First-principles data

r2SCAN run on Mg2Cd3S5 [R3m] finished: mean atomic volume = 24 Å³/atom
B1WC run on sodium gallium selenide NaGaSe2 [I-42d, tetragonal] finished: mean atomic volume = 26 Å³/atom
PBEsol run on rock-salt BaTe [Fm-3m] finished: mean atomic volume = 42 Å³/atom [measured: volume 42.62 Å³/atom (diffraction)]
HSE06 run on Ca3Hg2Ga intermetallic [P4/mmm, tetragonal] finished: mean atomic volume = 26 Å³/atom
PBEsol run on CdZn2Se2Te [Cmc2_1, orthorhombic] finished: mean atomic volume = 26 Å³/atom
HSE12+SOC run on ordered GaP0.2As0.2Sb0.6 [R3m, rhombohedral] finished: mean atomic volume = 26 Å³/atom
CHGNet 0.3.0 (machine-learned potential) run on zinc-blende aluminum arsenide [F-43m, cubic] finished: mean atomic volume = 24 Å³/atom [measured: volume 22.67 Å³/atom (diffraction)]
PBEsol run on Cd3S2Te [I-4m2, tetragonal] finished: mean atomic volume = 28 Å³/atom
r²SCAN+D4 run on Ca3S2Te [P-3m1, trigonal] finished: mean atomic volume = 26 Å³/atom
r²SCAN+D3(BJ) run on BaS2O6 [R3, rhombohedral] (remark: doubtful) finished: mean atomic volume = 19 Å³/atom
PBEsol run on Y2Rh3Al intermetallic [R-3m, rhombohedral] finished: mean atomic volume = 17 Å³/atom
rigid-ion Morse (force field) run on cassiterite (tin dioxide), -2% [001] uniaxial strain finished: mean atomic volume = 12 Å³/atom [measured: unstrained SnO2 (P42/mnm): volume 11.91 Å³/atom (diffraction)]